Simulation summary

| Compound | Symmetry | System | Method | Result | experiment |
|---|---|---|---|---|---|
| AlB2-type tantalum diboride | - | compare: mixture | DFT-LDA | V_0 (LDA) 8.85 Å3/atom; E_form calculated within the LDA -0.719 eV atom⁻¹ | volume = 8.93 Å³/atom (diffraction), formation enthalpy = -52 kcal/mol (hexagonal) |
| Ag1 Sc1 Sn2 | P4/mmm | compare: mixture | DFT-LDA | V_0 (LDA) 20.17 Å3/atom; E_form calculated within the LDA -0.421 eV atom⁻¹ | - |
| AlB2-type manganese diboride | P6/mmm | compare: mixture | DFT-LDA | V_0 (LDA) 7.17 Å3/atom; E_form calculated within the LDA -0.284 eV atom⁻¹; largest atomic magnetic moment in the local density approximation 1.86 μB | volume = 7.93 Å³/atom (diffraction), formation enthalpy = -94.14 kJ/mol (298 K) |
| Co5Ni3Al18 | Cm | compare: mixture | DFT-LDA | V_0 (LDA) 13.20 Å3/atom; E_form calculated within the LDA -0.531 eV atom⁻¹ | - |